Calculated properties

tetragonal Ta10FeCo (space group I4/mmm, tetragonal) was studied in r2SCAN, where its volume per atom equals 16.9 Å3/atom.
trigonal PbBPO5 (space group P3_121, trigonal) was studied in PET-OMat-S (machine-learned potential), where its volume per atom equals 12.3 Å3/atom. In experiments on it, the volume is 11.55 Å³/atom (diffraction).
cubic Ti6Ga2N (space group Fm-3m, cubic) was studied in PBEsol (remark: doubtful: the cell is unstable against strain in DFT), where its elastic constant C11 equals 139.9 GPa, its elastic constant C12 equals 153.8 GPa and its elastic constant C44 equals 83.11 GPa.
orthorhombic CS2 (space group Pbcn, orthorhombic) was studied in r²SCAN+D3(BJ) (remark: doubtful), where its electron band mass equals 1.38 m₀.
Within r2SCAN, monoclinic TaAs2 (space group C2/m, monoclinic) (ε_[010] = +3%, uniaxial) is found to have a unit-cell parameter a of 9.339 angstrom, a cell length b of 3.525 angstrom, a lattice parameter c of 7.766 angstrom, a density ρ of 9.942 g/cm³, a mean nearest-neighbour (NN) spacing of 2.611 angstrom and a minimum first-shell coordination distance d_min of Ta of 2.672 angstrom. When TaAs2 (C2/m) is measured, a = 9.329, b = 3.385, c = 7.753 Å (powder XRD, on the paper's own axes). When unstrained TaAs2 (NbAs2 type, C2/m) is measured, the density is 10.34 g/cm³ (X-ray density, X-ray diffraction).
Co3Ni2AgSb6 (space group R-3) was studied in PET-OMat-S (machine-learned potential), where its volume per atom equals 18.2 Å3/atom.
monoclinic Pt2RuNiSi4 (space group Pm, monoclinic) was studied in BLYP, where its formation energy from the elements equals -0.44 eV per atom.
Within PBEsol, tetragonal V2RhCo (space group P4/mmm, tetragonal) is found to have a theoretical band gap of 0.00 eV.
Within LDA, trigonal ordered InP0.5As0.25Sb0.25 (space group P3m1, trigonal) is found to have a volume per atom of 27.4 Å3/atom.
8H-SiC (space group P6_3mc, hexagonal) (ε_biax = -1.6% in the (11-20) plane) was studied in DD-PBE0, where its theoretical direct gap Eg,dir equals 3.803 eV. In the lab, unstrained SiC (3C, F-43m) shows a smallest direct gap of 5.8 eV (X5v-X1c critical point transition, assigned with band calculation, reflectivity).
tetragonal CrRh2Pb (space group I4/mmm, tetragonal) (ε_biax = -1% in the (001) plane) was studied in TM, where its optical reflectivity at a wavelength of 589 nm equals 64.36 %, its refractive index at 589 nm equals 3.841, its extinction coefficient k at 589 nm equals 4.435, its refractive index at 193 nm equals 1.656 and its extinction coefficient k at 193 nm equals 1.972.
Within LDA+SOC, A-type Y2O3 (space group P-3m1, trigonal) is found to have a shear modulus (VRH average) of 58.13 GPa, a VRH Young's modulus of 155.9 GPa, an elastic constant C11 of 278.3 GPa, an elastic constant C12 of 161.9 GPa and an elastic constant C13 of 110.6 GPa. In the lab, Y2O3 (Ia-3) shows a shear modulus of 65 GPa and a Young's modulus of 171.91 GPa (ceramic, dynamic elastic sphere resonance).
CaPt6B2 (space group P6/mmm) was studied in r²SCAN+SOC, where its density of states within about 0.2 eV of the Fermi energy equals 0.291 states/eV per atom.
trigonal PoBiBr (space group P3m1, trigonal) was studied in PET-MAD-S 1.6+D3(BJ) (machine-learned potential), where its incompressibility equals 25 GPa.
Within PET-OMAD-S (machine-learned potential), rhombohedral LaYSbP (space group R3m, rhombohedral) is found to have a formation energy from the elements of -1.32 eV per atom.
Within r2SCAN, Sc3Mn2PtGe3 (space group Amm2) (no spin) is found to have a density of states within about 0.2 eV of the Fermi energy of 0.574 states/eV per atom and a total energy relative to the ferromagnetically initialized calculation of 1027 meV per Mn atom.